First-principles data

We ran PBE on Hf₃TiCN₃ (P4mm, No. 99) (biaxially strained by -2% in the (110) plane) and found that its volume is 11.1 Å³/atom. We ran GW (G0W0 from PBE) on antifluorite lithium sulfide (Fm3̄m, No. 225) and found that its computed band gap is 5.00 eV. We ran mBJ on Ba2BiTaO6 (Pmm2) (remark: doubtful) and found that its hole mass (harmonic mean over directions) is 1.157 m_e. When Ag₂Co₂AlGaO₆ (Pmm2, No. 25) is calculated with RPBE (remark: not the ground state), the magnetic moment is 0.51 μB/atom. When tetragonal zirconia is calculated with PBEsol (remark: doubtful: two programs disagree under PBEsol; without LO-TO splitting), the highest zone-center phonon is 640 cm-1. Measurements on ZrO2 (P42/nmc) find a highest zone-centre phonon of 648 cm⁻¹ (tetragonal, powder, Raman spectroscopy). We ran LDA on intermetallic Fe₃Ni₄Pt (I4/mmm, No. 139) and found that its formation energy is -0.06 eV/atom. When strontium zirconium titanium oxide (Sr₃ZrTi₂O₉) (P4/mmm, No. 123) (biaxially strained by +1.6% in the (001) plane) is calculated with PBE, the strain normal to the (001) plane is -0.823 %. When SnAs₂S₂Te₂ (I4̄m2, No. 119) (lattice fixed to that of SnIn₂S₂Te₂) is calculated with PBE, the mean distance to the nearest neighbour is 2.692 Å and the mean distance from the As site to its first shell of neighbours is 2.869 Å. We ran SCAN on ordered Ta₀.₅Nb₀.₅P (Pmm2, No. 25) and found that its density of states within about 0.2 eV of the Fermi level is 0.169 states/eV per atom. When scheelite-type hafnium germanate (-1.5% axial strain in the [100] direction) is calculated with PET-OMat-S (machine-learned potential), the energy relative to the unstrained cell is 2.367 meV/atom and the uniaxial stress, positive in tension is -4.699 GPa. We ran optB88-vdW on HfSnS₃Se (P3m1, No. 156) (+2.4% strain along [11̄00], no Poisson relaxation) and found that its hole mass (harmonic mean over directions) is 0.321 m_e. When magnesium zinc mercury telluride (MgZnHgTe₃) (Imm2, No. 44) is calculated with r²SCAN, the lattice constant a is 4.505 Å, the lattice constant b is 4.521 Å, the lattice constant c is 19.17 Å, the density is 5.727 g/cm³, the mean distance to the nearest neighbour is 2.736 Å and the shortest distance from Hg to its first shell of neighbours is 2.827 Å. When Ag2InGaO4 (P2/m) is calculated with MACE-MPA-0 (machine-learned potential), the lowest optical phonon at the zone centre (negative if imaginary) is 68.25 cm⁻¹. When α-quartz SiO2 (P3221) (+1% uniaxial strain along [0001]) is calculated with Vashishta (force field), the energy relative to the unstrained cell is 0.249 meV/atom and the uniaxial stress, positive in tension is 0.610 GPa. When strontium iron manganese oxide (Sr₂FeMnO₆) (Fm3̄m, No. 225) is calculated with PBEsol, the volume is 11.0 Å³/atom. We ran PBE+D3 on GeSiS4 (I-4) and found that its electron effective mass is 0.79 m_e.